| Formula | Symmetry | System | Theory | Calculated energy band gap [eV] | lab value |
|---|---|---|---|---|---|
| PZT 50/50 | No. 99 | biaxially strained by +2.4% in the (001) plane, cell otherwise fixed | DFT-HSE06 | 3.03 | - |
| Co3Ni2Si10 | Immm | -1% biaxial strain in the (001) plane | DFT-r2SCAN | 0.00 | - |
| zirconium hafnium oxide (Zr₃HfO₈) | No. 123 | 6 GPa | GW (G0W0@PBE) | 4.85 | - |
| vacancy-ordered double perovskite Rb₂SeBr₆ | - | at the lattice parameters of K₂SeBr₆ | SCAN | 1.90 | - |
| wurtzite lithium bromide | - | - | PBE+D3 | 4.94 | LiBr (Fm-3m): band gap 7.6 eV |
| fluorite cadmium fluoride | No. 225 | - | GW (G0W0@LDA) | 5.58 | band gap 8.0 eV (approximate) |
| HfZrO4 | Pc | -2.4% biaxial strain in the (001) plane | HSE06@PBE | 6.07 | - |
| Li2SrTa2O7 | I4/mmm | +1.2% biaxial strain in the (001) plane | HSE03 | 3.36 | unstrained Li2SrTa2O7 (I4/mmm): band gap 3.9 eV (powder, diffuse reflectance) |
| intermetallic FeNi | No. 221 | - | DFT (LDA) | 0.00 | - |
| intermetallic Ta₃Nb₃Pb₂ | No. 25 | - | TPSS | 0.00 | - |
| indium aluminum antimonide (InAlSb₂) | No. 156 | - | PBE+D3 | 0.29 | - |
| zinc-blende GaN | F-43m | -2.4% biaxial strain in the (001) plane | DFT-r2SCAN | 2.24 | unstrained GaN (zincblende, F-43m): band gap 3.3 eV (0 K, direct) |
| aluminum gallium nitride (AlGa₅N₆) | No. 156 | - | DFT-r2SCAN | 2.59 | - |
| zirconium niobium nitride (ZrNbN₂) | No. 187 | +1% (0001) biaxial strain | optB88-vdW | 0.00 | - |
| fluorite zirconia | - | 6 GPa | DFT-PBEsol | 3.32 | ZrO2 (cubic fluorite, Fm-3m) at ambient pressure: band gap 5.8 eV (indirect) |
| Ga4Al2P5As | Pmm2 | -0.5% uniaxial strain along [010] | PBE0@PBE | 2.71 | - |
| GeSiO₄ | No. 82 | - | GLLB-SC | 8.32 | - |
| SnGeC₆ | No. 111 | - | DFT-HSE06 | 1.63 | - |
| B2PSb | R3m | - | GLLB-SC | 0.65 | - |
| rock-salt titanium nitride | - | - | DFT-r2SCAN | 0.00 | band gap 0 eV (rock-salt (B1), a metal, no gap) |
| magnesium cadmium sulfide (MgCd₂S₃) | No. 156 | - | DFT (LDA) | 1.36 | - |
| cubic strontium hafnate | No. 221 | 3 GPa | PBE0@PBE | 6.26 | SrHfO3 (cubic perovskite, Pm-3m) at ambient pressure: band gap 6.1 eV |
| lead titanium niobium oxide (PbTi₂NbO₆) | No. 123 | - | DFT (LDA) | 0.00 | - |
| nickel orthotellurate | No. 146 | -3% (0001) biaxial strain | DFT-PBEsol | 0.19 | unstrained Ni3TeO6 (R3): band gap 2.6 eV (single crystal, optical transmittance) |
| cadmium zinc selenide (CdZnSe₂) | No. 160 | - | HSE06@PBE | 1.60 | CdZnSe2 (alloy, F-43m): band gap 2.1 eV (experimental value quoted from Adachi's 2009 compilation) |
| indium aluminum phosphide (InAlP₂) | No. 166 | - | DFT-PBE | 0.00 | Al0.5In0.5P (alloy, F-43m): smallest direct gap 2.69 eV (film, 5 K) |
| intermetallic MoFeAl₆ | No. 12 | -1.2% (100) biaxial strain | DFT-PBEsol | 0.00 | - |
| chalcopyrite ZnGeP2 | I-42d | - | HSE06@PBE | 1.87 | band gap 2.05 eV (experimental pseudodirect gap quoted from Landolt-Börnstein) |
| Li2CoCl4 | Cmmm | -4.5% biaxial strain in the (001) plane, other dimensions held | DFT-PBE | 0.36 | - |
| gallium scandium nitride (GaSc₅N₆) | No. 164 | - | DFT-r2SCAN | 0.58 | - |
| K₂Zn₃P₂Br₂ | No. 46 | - | HSE06@PBE | 2.95 | - |
| cubic barium zirconate | - | biaxially strained by +1.5% in the (001) plane, cell otherwise fixed | DFT (LDA) | 3.00 | unstrained BaZrO3 (cubic perovskite, Pm-3m): band gap 5.3 eV |